Simulation summary

* SnGeSi2O8 [Imm2, no. 44]: DFT-PBEsol volume 9.3 Å³ per atom
* SnHfSiO6 [P2, no. 3]: MACE-MPA-0 (machine-learned potential) volume 20.2 Å³ per atom
* η-AuSn4 [Ccce]: DFT-r2SCAN volume 25.5 Å³ per atom; vs experimental value: AuSn4 (Aea2): volume = 24.84 Å³/atom (diffraction)
* In3GaP4 [P-43m, no. 215]: MACE-MPA-0 (machine-learned potential) volume 25.2 Å³ per atom
* SeS [P4/mmm, no. 123]: PBEsol+D3(BJ) volume 18.5 Å³ per atom
* In2GaAlS6 [R3, no. 146]: MACE-MPA-0 (machine-learned potential) volume 20.4 Å³ per atom
* AlGa3O6 [Cm, no. 8]: GFN1-xTB (tight binding) volume 11.1 Å³ per atom
* YAgTi2O6 [Pmn21, no. 31]: MACE-MPA-0 (machine-learned potential) volume 11.6 Å³ per atom
* MgZn3O4 [Amm2, no. 38]: DFT-PBEsol volume 12.4 Å³ per atom
* Zr2Pt2Si3Ge [Pm, no. 6]: MACE-MPA-0 (machine-learned potential) volume 16.6 Å³ per atom
* Li3TlTe3 [Pm-3m, no. 221]: MACE-MPA-0 (machine-learned potential) volume 31.9 Å³ per atom
* CrMo5Si2 [P-4m2, no. 115]: MACE-MPA-0 (machine-learned potential) volume 14.5 Å³ per atom
* SrHg [Pm-3m]: DFT (LDA) volume 28.6 Å³ per atom; vs experimental value: volume = 30.16 Å³/atom (diffraction)
* CdZn [P-6m2, no. 187]: DFT-PBE volume 19.0 Å³ per atom
* LaYTaNbO8 [C2]: MACE-MPA-0 (machine-learned potential) volume 13.4 Å³ per atom
* coloradoite (HgTe): DFT-PBEsol volume 34.7 Å³ per atom; vs experimental value: volume = 33.70 Å³/atom (diffraction)
* Mg3STe2 [P3m1, no. 156]: DFT-PBEsol volume 29.4 Å³ per atom
* CdZrCSe [P3m1, no. 156]: MACE-MPA-0 (machine-learned potential) volume 23.2 Å³ per atom
* BaPbO3 [Imma]: DFT-PBE volume 16.4 Å³ per atom; vs experimental value: volume = 15.44 Å³/atom (diffraction)
* CoCr2O4 spinel: DFT-PBE (remark: not the ground state) volume 10.6 Å³ per atom; vs experimental value: volume = 10.34 Å³/atom (diffraction)
* BaSrZr2O6 [I-42m]: PET-OMAD-S (machine-learned potential) volume 14.1 Å³ per atom
* cuprite Cu2O: PET-OMat-S (machine-learned potential) volume 13.1 Å³ per atom; vs experimental value: volume = 12.97 Å³/atom (diffraction)
* FeMoSi2 [P21, no. 4]: MACE-MPA-0 (machine-learned potential) volume 13.0 Å³ per atom
* SiC3 [P-4m2, no. 115]: PET-OMat-S (machine-learned potential) volume 8.1 Å³ per atom
* SbBr3 [C2/m, no. 12]: DFT (LDA) volume 31.1 Å³ per atom; vs experimental value: SbBr3 (P212121): volume = 34.39 Å³/atom (diffraction)
* GeSiN2O [P21, no. 4]: DFT-PBEsol volume 12.9 Å³ per atom
* LiAlO2 [P41212]: DFT-PBEsol volume 10.5 Å³ per atom; vs experimental value: volume = 10.43 Å³/atom (345 K, diffraction)
* In4Ga4As6SbP [Pm, no. 6]: SevenNet-l3i5 (machine-learned potential) volume 27.1 Å³ per atom
* GeSiO4 [Cmmm, no. 65]: DFT-PBEsol volume 8.7 Å³ per atom
* PbSiGe10 [P1, no. 1]: vdW-DF volume 24.8 Å³ per atom
* BaSi2 [P6/mmm, no. 191]: PET-MAD-S 1.6 (machine-learned potential) volume 25.0 Å³ per atom; vs experimental value: volume = 26.87 Å³/atom (diffraction)
* Fe3CoPdNi [Amm2, no. 38]: MACE-MPA-0 (machine-learned potential) volume 12.3 Å³ per atom